Calculated properties

HSE06 predicts that NbIr [P4/mmm] (-0.5% uniaxial strain along [100]) has a DOS within ~0.2 eV of E$_F$ of 0.665 states/eV per atom and an average electron speed at the Fermi level of 7.357 10⁵ m/s.

PET-OMAD-S+D3(BJ) (machine-learned potential) gives NOClF$_4$ [I4cm, No. 108] a cell volume per atom of 14 A^3/atom.

rev-vdW-DF2 predicts that the La-Au-Zn-Ag compound La$_4$Au$_2$Zn$_3$Ag$_3$ [Fmm2, No. 42] has a calculated band gap of 0.0 eV.

r2SCAN predicts that Cs2AgAlCl6 [Fm-3m] has a density ρ of 3.800 g cm⁻³, a mean nearest-neighbor separation of 2.648 Å, a cell parameter a of 10.23 Å and an average of the 6 shortest interatomic distances from the Ag site of 2.765 Å.

PBEsol gives yttrium zirconium arsenide (Y$_2$ZrAs$_3$) [I4/mmm, No. 139] a second-order elastic constant C$_{33}$ of 245.0 GPa, a second-order elastic constant C$_{44}$ of 42.67 GPa, a VRH Poisson's ratio of 0.236, an aggregate compressional wave velocity V$_P$ of 5.392 km s⁻¹, a polycrystalline transverse sound velocity of 3.167 km s⁻¹ and a Debye temperature from elastic constants of 372.1 K.

r2SCAN predicts that the Hf-Cu compound Hf$_3$Cu$_2$ [I4/mmm, No. 139] (external pressure of 4 GPa) has a cell parameter a of 3.195 Å, a unit-cell parameter c of 16.90 Å, a density ρ of 12.75 g cm⁻³, a mean nearest-neighbor separation of 2.733 Å and a mean radius of the first coordination shell around the hafnium site of 3.052 Å.

OFR2 predicts that lead aluminum tantalum oxide (Pb$_2$AlTaO$_6$) [Fm$\bar{3}$m, No. 225] (ε$_{biax}$ = -3% in the (001) plane) has an E$_{strain}$ of 23.97 meV per atom and a direction-averaged in-plane stress σ$_{ip}$ (positive for tension) of -11.02 GPa.

In the lab, BaTiP2O8 (phase not stated) shows a band gap of 3.8 eV (298 K). r2SCAN+D3(BJ) predicts that BaTiP$_2$O$_8$ [P$\bar{3}$m1, No. 164] has a calculated band gap of 2.8 eV.

r2SCAN gives tantalum rhodium germanide (TaRhGe) [F$\bar{4}$3m, No. 216] a m$_e$* of 0.27 mₑ.

SevenNet-0 (machine-learned potential) gives the Y-Ru-Ni compound Y$_3$Ru$_2$Ni [P4/mmm, No. 123] (ε$_{biax}$ = +1% in the (110) plane) a lowest ω$_{opt}$(Γ) (< 0 if imaginary) of 55.18 cm^-1.

DD-r2SCANH predicts that yttrium silver selenide (YAgSe$_2$) [P$\bar{3}$m1, No. 164] has a calculated band gap of 2.1 eV.

r2SCAN predicts that AgCuCdSnSe$_2$S$_2$ [P1, No. 1] (remark: doubtful: the gap is so narrow that the bands may be inverted) has a direction-averaged hole mass m$_h$ (harmonic mean) of 0.461 mₑ.

r2SCANh gives yttrium scandium oxide (YScO$_4$) [Cm, No. 8] (ε$_{biax}$ = +1% in the (010) plane) a calculated E$_g$^dir of 5.103 eV.

r2SCAN predicts that Pt3Cu5 [R-3m] has a ΔE$_f$ of -0.1 eV per atom.

PET-OMat-S (machine-learned potential) gives Ta$_3$Mn$_3$Ir$_3$Al$_2$Tl [Imm2, No. 44] (ε$_{biax}$ = -1.5% in the (001) plane) (remark: without LO-TO splitting) a top zone-centre optical mode of 326 cm^-1.

HSE06 predicts that tantalum aluminum silicide (TaAlSi) [P3$_2$12, No. 153] (remark: doubtful: it includes the strain energy of another functional's geometry) has a ΔE$_f$ of -0.4 eV per atom.

r2SCAN gives GePb$_2$Si$_2$C$_4$Sn [P1, No. 1] a density ρ of 7.282 g cm⁻³, a mean nearest-neighbor separation of 2.053 Å, a cell parameter a of 5.115 Å, a unit cell dimension b of 6.049 Å, a unit-cell parameter c of 6.219 Å and a mean interatomic distance between silicon and its 3 nearest neighbouring atoms of 1.922 Å.

HSE06 predicts that VIrNi [P63/mmc] has a DOS within ~0.2 eV of E$_F$ of 0.356 states/eV per atom, a modulus of rigidity (Hill average) of 120.2 GPa, a Young's modulus E in the Hill approximation of 317.6 GPa, a second-order elastic constant C$_{11}$ of 479.9 GPa, a second-order elastic constant C$_{12}$ of 258.9 GPa and a second-order elastic constant C$_{13}$ of 145.2 GPa.

vdW-DF2 gives ZnZr2N [R3m] (on the lattice of MgZr2N) a DOS within ~0.2 eV of E$_F$ of 0.721 states/eV per atom and an average electron speed at the Fermi level of 2.973 10⁵ m/s.

PET-MAD-S 1.6+D3(BJ) (machine-learned potential) predicts that Hg$_3$ZnSeSTe$_2$ [Amm2, No. 38] has a ΔE$_f$ of -0.3 eV per atom.

r2SCAN-L gives the Fe-Ni compound FeNi$_5$ [P4/mmm, No. 123] a cell volume per atom of 11 A^3/atom.

HSE06 predicts that KNaSbH [P3m1] has a cell volume per atom of 29 A^3/atom.

PBEsol gives barium copper bismuth telluride (BaCuBiTe$_3$) [P2$_1$/m, No. 11] a lowest ω$_{opt}$(Γ) (< 0 if imaginary) of 27.34 cm^-1, a lattice thermal conductivity at 300 K, averaged over x, y and z of 0.748 W m-1 K-1 and a directionally averaged lattice thermal conductivity at 300 K without isotope scattering of 0.750 W m-1 K-1.

LDA gives CsCd$_2$BO$_3$BrCl [R3, No. 146] (remark: doubtful: it includes the strain energy of another functional's geometry) a ΔE$_f$ of -1.8 eV per atom.

MACE-MPA-0+D3(BJ) (machine-learned potential) predicts that Al$_2$Ga$_2$SbAs$_3$ [Pmm2, No. 25] (ε$_{biax}$ = +1.5% in the (001) plane) has a cell volume per atom of 24 A^3/atom.

rev-vdW-DF2 gives LaB$_2$C$_2$ [I4/mcm, No. 140] (in the YB$_2$C$_2$ lattice) a DOS within ~0.2 eV of E$_F$ of 0.172 states/eV per atom.

r2SCAN gives Ca$_2$O$_2$Cl$_3$ [C2/m, No. 12] ([100] axis strained uniaxially by -1%) (remark: without LO-TO splitting) a top zone-centre optical mode of 1157 cm^-1.

r2SCAN predicts that KGaGeSe$_2$S$_2$ [C2, No. 5] has a mean high-frequency relative permittivity of 4.898 and a zero-frequency electronic refractive index (directional average) of 2.213.

Experimentally, SiH3I (P21/c) at ambient pressure has a volume of 19.59 Å³/atom (diffraction). LDA gives SiH$_3$I [Cmc2$_1$, No. 36] (external pressure of 4 GPa) (remark: doubtful: it relaxed to a cell whose proportions differ from the given one's by over 8%) a cell volume per atom of 14 A^3/atom.

HSE06 predicts that yttrium platinum phosphide (YPt$_3$P) [P4mm, No. 99] (remark: without LO-TO splitting) has a top zone-centre optical mode of 457 cm^-1.

SG4 predicts that the Sc-Ir-Tl compound Sc$_3$Ir$_2$Tl [P4/mmm, No. 123] has a cell volume per atom of 18 A^3/atom.

HSE06 gives antifluorite Mg$_2$C (ε$_{biax}$ = +3% in the (001) plane, all other strains zero) a calculated band gap of 1.2 eV.